TeO2 [Pmc21]; RS-DDH; calculated band gap: 4.76 eV; vs experiment: TeO2 (α, P41212): optical gap 3.75 eV
Mg2Cd4SeS4Te [Cm]; HSEsol; calculated band gap: 1.71 eV
Cr4Al [I4/m], (110) surface, 9.0 Å film; HSE03; calculated band gap: 0.00 eV
LuAg5 [C2/m]; WC; calculated band gap: 0.00 eV
NpCuPO [P4/nmm]; HSE06; calculated band gap: 0.00 eV
CoGa2Al6(001) surface [Immm], 18.7 Å film; PBEsol+DMFT; calculated band gap: 0.00 eV
tungsten dioxydifluoride [Cmcm]; r2SCAN+rVV10; calculated band gap: 2.97 eV
V4Pd(100) surface [Fmmm], 7.7 Å film; r2SCAN; calculated band gap: 0.00 eV
Ag2Al [Cm], (010) surface, 7.3 Å film; LDA; calculated band gap: 0.00 eV
Ca2RuIrSn4 [Pm]; HSE06; calculated band gap: 0.00 eV
LiPdH [P4/mmm]; HSE06; calculated band gap: 0.00 eV
GdP5 [P21/m]; HSE06; calculated band gap: 0.38 eV
beta-quartz germanium(IV) oxide; HSE06@PBE; calculated band gap: 5.19 eV; vs experiment: GeO2 (rutile, P42/mnm): band gap 4.68 eV (10 K, optical absorption)
CrRuIrGa, (110) film, about 10 Å thick, with V for the outermost Cr; r2SCAN; calculated band gap: 0.00 eV
LuAu3 [Pmmn]; HISS+SOC; calculated band gap: 0.00 eV
NbAu(110) surface [P4/mmm], 10.0 Å film; r2SCAN; calculated band gap: 0.00 eV